DFT results

With PBE, we obtain for K2MnS2 (No. 72) (remark: not the ground state) a largest on-site spin moment of 4.061 μB. Experiment gives K2MnS2 (Ibam) an ordered moment of 2.279 μB (orthorhombic K2MnS2 type, single crystal, for Mn, 4 K, single-crystal neutron diffraction).
With LDA, we obtain for an atomically thin sheet of VSeTe (on the lattice of MoSeTe) a largest on-site spin moment of 0.574 μB.
Calculations on rhombohedral bismuth iron oxide (No. 161) (+1.5% biaxial strain in the (0001) plane, other dimensions held) with PBEsol yield a largest on-site spin moment of 3.647 μB and a mean in-plane stress σ_∥ (positive = tensile) of 4.981 GPa. Experiment gives unstrained BiFeO3 (rhombohedrally distorted perovskite, R3c) an ordered moment of 4.11 μB (single crystal, for Fe).
With HSE06, we obtain for LaTiAl2O6 (R32) a largest on-site spin moment of 0.769 μB.
With PBE, we obtain for MnFe4B2Ge (No. 140) a largest on-site spin moment of 2.190 μB.
With r²SCAN, we obtain for CuNi3Fe8O16 (C2) a largest on-site spin moment of 4.070 μB.
Calculations on spinel cadmium thiochromite (No. 227) (spins ferromagnetic) with PBE yield a largest on-site spin moment of 2.748 μB. When CdCr2S4 (normal cubic spinel, Fd-3m) is measured, the ordered moment is 3 μB (single crystal, for Cr, 2 K, SQUID magnetometry).
Calculations on CuZrWO6 (No. 102) with PBE+U yield a largest on-site spin moment of 0.777 μB.